DFT results

[B3LYP] orthorhombic LaScO3(100) surface, film 8.6 angstroms in thickness: theoretical bandgap = 5.16 eV; vs measured: bulk LaScO3 (Pnma): band gap = 6.0 eV (onset of optical conductivity)
[HSE06@PBE] Mg3Zn3Al4N8 in No. 5: theoretical bandgap = 3.19 eV
[LDA (VWN)] TaTiC2 in No. 123: theoretical bandgap = 0.00 eV
[rev-vdW-DF2] 2H-WSSe in P63mc, sheet, 1 layer: theoretical bandgap = 1.77 eV; vs measured: WSSe (P3m1): optical gap = 1.84 eV (film, 1 layer, photoluminescence band centre)
[PBEsol] Fe2ZrSi2 in No. 139: theoretical bandgap = 0.00 eV
[HSE06@PBE] Zn2SSe(11-20) surface in No. 156, film 5.9 angstroms in thickness: theoretical bandgap = 3.45 eV
[r²SCAN] HgZnS2(11-20) surface in No. 160, film 7.9 angstroms in thickness: theoretical bandgap = 1.74 eV
[PBEsol] HfZrO4, film, in (010) orientation,, ~7 Å slab cut parallel to {100} of the tetragonal parent structure, with S occupying the outermost O sites: theoretical bandgap = 0.00 eV
[r²SCAN] orthorhombic PdS2, free-standing 2D crystal, 2-layer slab: theoretical bandgap = 0.84 eV; vs measured: bulk PdS2 (Pbca): band gap = 0.7 eV
[HSE06@PBE] rock-salt KF(001) surface, film 5.3 angstroms in thickness: theoretical bandgap = 7.06 eV; vs measured: bulk KF (Fm-3m): band gap = 10.5 eV
[optB88-vdW] Ag2CoSn in P4/nmm, (100) surface, 8.2 Å film: theoretical bandgap = 0.00 eV
[r²SCAN] BiSi3 in No. 229: theoretical bandgap = 0.00 eV
[PBE] AgCuS2(010) surface in No. 14, film 7.0 angstroms in thickness (remark: doubtful: the gap is so narrow that the bands may be crossed or inverted): theoretical bandgap = 0.08 eV
[HSE06@PBE] wurtzite ZnTe in No. 186: theoretical bandgap = 2.25 eV; vs measured: ZnTe (P63mc): band gap = 2.3 eV (nanostructure, micro-photoluminescence of single nanowires at room temperature)
[rSCAN] NaLi5P2(11-20) surface in No. 156, film 10.8 angstroms in thickness: theoretical bandgap = 1.50 eV
[r²SCAN] Ba2ZrTiO6 in Fm-3m: theoretical bandgap = 2.81 eV; vs measured: Ba2ZrTiO6 (alloy, Pm-3m): band gap = 3.3 eV (diffuse reflectance)
[HSE06@PBE] In2S3 in No. 167: theoretical bandgap = 1.13 eV; vs measured: In2S3 (β, I41/amd): band gap = 2.0 eV (direct)
[LDA] InSc2N3 in Immm, (010) surface, 6.8 Å film: theoretical bandgap = 1.07 eV
[PBEsol] BiGaO3 in No. 161: theoretical bandgap = 3.00 eV
[HSE06@PBE] SrCa2F6(100) surface in No. 139, film 7.8 angstroms in thickness: theoretical bandgap = 7.64 eV
[HSE06@PBE] LaSH(100) surface in No. 129, film 16.3 angstroms in thickness: theoretical bandgap = 1.42 eV
[RPBE] rock-salt CaSe in Fm-3m: theoretical bandgap = 2.33 eV; vs measured: band gap = 3.85 eV (NaCl type, single crystal, 2 K, indirect, X conduction band to Gamma valence band)
[PBEsol] Sc2TaNbO8 in P2: theoretical bandgap = 3.69 eV
[PBEsol] TiCu(11-20) surface in No. 187, film 5.3 angstroms in thickness: theoretical bandgap = 0.00 eV